DFT results

| Compound | Space group | System | Theory | Remark | Result | expt. |
|---|---|---|---|---|---|---|
| TiVO3 | R3c | - | r²SCAN | - | largest spin moment on one atom 2.130 μB | - |
| RbVBr3 | #194 | +0.75% uniaxial strain along [1-100] | LDA | - | largest spin moment on one atom 3.104 μB | unstrained RbVBr3 (P63/mmc): ordered moment 1.53 μB (for V, neutron diffraction) |
| Ni2CoGaO6 | R3 | - | MS1 | - | largest spin moment on one atom 1.478 μB | - |
| MoInF6 | #225 | - | PBEsol | - | largest spin moment on one atom 2.548 μB | - |
| Na2CuF4 | #14 | -1.2% biaxial strain in the (010) plane | HSE06 | - | largest spin moment on one atom 0.813 μB | - |
| Ba2OsBiO6 | #148 | - | PBEsol | - | largest spin moment on one atom 1.979 μB | - |
| La3V2O7 | #139 | - | r²SCAN | not the ground state; doubtful: differences from other cells or methods may come from unequal k-meshes, smearings or other settings | largest spin moment on one atom 1.743 μB | - |
| CsOsF6 (cesium hexafluoroosmate(V)) | #166 | +1% uniaxial strain along [1-100] | rVV10 | - | largest spin moment on one atom 2.191 μB | - |
| FeS2I | #12 | +4.5% biaxial strain in the (001) plane, other dimensions held | HSE06 | - | largest spin moment on one atom 1.315 μB | - |
| LiLa2RuO6 | #12 | - | HLE16 | - | largest spin moment on one atom 2.067 μB | LiLa2RuO6 (P21/c): ordered moment 2.2 μB (for Ru, give or take 0.2, by neutron diffraction) |
| Ba2SrRuSe6 | #87 | - | mBEEF | - | largest spin moment on one atom 0.001 μB | - |
| MgV2O5 | #63 | +2.25% shear strain between [001] and [100] | PBEsol | - | largest spin moment on one atom 0.984 μB; energy relative to the unstrained cell 1.543 meV/atom; shear stress 1.742 GPa | - |
| C4H12Cl2CoN20 | #104 | at 8 GPa | DD-RSH-CAM | - | largest spin moment on one atom 0.921 μB | - |
| C5H10N2NiO8 | #2 | at 2 GPa | LDA | - | largest spin moment on one atom 1.546 μB | - |
| Ba2LaRuO6 | #148 | +3% uniaxial strain along [0001] | MGGAC | - | largest spin moment on one atom 2.241 μB | unstrained Ba2LaRuO6 (P-1): ordered moment 1.96 μB (powder, for Ru, neutron diffraction) |
| BaCu3O4 | #65 | - | r²SCAN | doubtful | largest spin moment on one atom 0.526 μB | - |
| MgCdCoAs2O8 | P1 | +1.6% biaxial strain in the (001) plane, other dimensions held | PBEsol | - | largest spin moment on one atom 2.582 μB; energy relative to the unstrained cell 3.580 meV/atom; mean in-plane stress, positive in tension 3.112 GPa | - |
| TiMn2S6 | #12 | - | HSE06 | - | largest spin moment on one atom 3.326 μB | - |
| Rb4OsO4 | #12 | - | mBEEF | - | largest spin moment on one atom 1.314 μB | - |
| W2Fe3Si | #194 | spins parallel | PBEsol+SOC | - | largest spin moment on one atom 1.362 μB; largest orbital moment on one atom, in size 0.099 μB | - |
| C10H24Cu2N4O8 | #2 | at 0.5 GPa | HSE06+D3(BJ) | not the ground state | largest spin moment on one atom 0.720 μB | - |
| MgFeSn | #129 | spins up-down-up-down | TM | - | largest spin moment on one atom 2.334 μB; energy relative to the parallel start 164.1 meV per Fe atom | - |
| Na2CoS2 | #72 | - | PBEsol+SOC | - | largest spin moment on one atom 2.091 μB; largest orbital moment on one atom, in size 0.172 μB | - |
| Pb2CrWO6 | #225 | +1.6% uniaxial strain along [110] | HSE06 | - | largest spin moment on one atom 2.667 μB | - |